DFT results

| Formula | Symmetry | measured | Method | Remark | Result |
|---|---|---|---|---|---|
| cubic rhenium monosilicide (ReSi) | P2$_1$3, #198 | a = 4.775 Å (powder) | BLYP | - | lattice constant a 4.878 Å |
| monoclinic potassium hexafluoroyttrate (K$_3$YF$_6$) | P2$_1$/c, #14 | - | revPBE+D3 | the highest of several in any direction | LO phonon at Γ 445 cm⁻¹ |
| EuB6 | Pm-3m | C11 = 415 GPa (single crystal, 200 K, ultrasonic), C12 = 42 GPa (single crystal, 200 K, ultrasonic) | RPBE | - | isotropic shear modulus 102 GPa; isotropic Young's modulus 248 GPa; isotropic Poisson's ratio 0.215; elastic constant C11 416 GPa; elastic constant C12 8.7 GPa; elastic constant C13 8.7 GPa |
| SmCrO3 | Pnma | a = 5.501, b = 7.645, c = 5.368 Å (polycrystal, 295 K, powder X-ray diffraction, on the paper's own axes) | revPBE | - | lattice constant a 5.618 Å; lattice constant b 7.730 Å; lattice constant c 5.397 Å |
| KB3O5 | P21/c | - | vdW-DF3-opt2 | - | volume 11.9 Å³ per atom |
| α-cesium chloride | - | a = 4.121 Å (CsCl type, 298 K, X-ray diffraction) | PBEsol | - | lattice constant a 4.068 Å |
| tetragonal ytterbium orthovanadate (YbVO$_4$) | I4$_1$/amd, #141 | - | r²SCAN | - | spin moment of Yb 0.96 μB |
| zinc-blende HgSe | F-43m | shear modulus = 14.8 GPa (isotropic average of measured elastic constants), Poisson's ratio = 0.361 (isotropic average of measured elastic constants), C11 = 69 GPa (0 K, 10 MHz ultrasonic pulse-echo), C12 = 43.1 GPa (at 300 K, by pulse-echo sound-velocity measurements) | B3LYP | - | isotropic shear modulus 15.6 GPa; isotropic Young's modulus 41.8 GPa; isotropic Poisson's ratio 0.336; elastic constant C11 54.1 GPa; elastic constant C12 36.7 GPa; elastic constant C13 36.7 GPa |
| perovskite strontium germanate | - | - | B3LYP | - | lattice constant a 3.835 Å |
| hexagonal perovskite Ba$_3$MgSb$_2$O$_9$ | - | - | PBEsol | - | formation energy -2.37 eV per atom |
| langasite-type STGS | - | volume = 13.15 Å³/atom (diffraction) | PBE+D3 | - | volume 13.3 Å³ per atom |
| monoclinic manganese phosphorus trisulfide (MnPS$_3$) | C2/m, #12 | - | vdW-DF-cx | in its own antiferromagnetic order | magnetic moment 0.00 μB per atom |